DFT results

[B3LYP] sodium bromate (NaBrO₃) [P2₁3, No. 198]: C33 = 49.3 GPa, C44 = 16.2 GPa, C66 = 16.2 GPa [measured: C44 = 15.23 GPa (single crystal, 298 K)]
[BLYP] rutile-type nickel(II) fluoride: C33 = 190 GPa, C44 = 38.9 GPa, C66 = 81.0 GPa [measured: C33 = 220.8 GPa (300 K, ultrasonic pulse superposition), C44 = 46.5 GPa (300 K, ultrasonic pulse superposition), C66 = 99.4 GPa (300 K, ultrasonic pulse superposition)]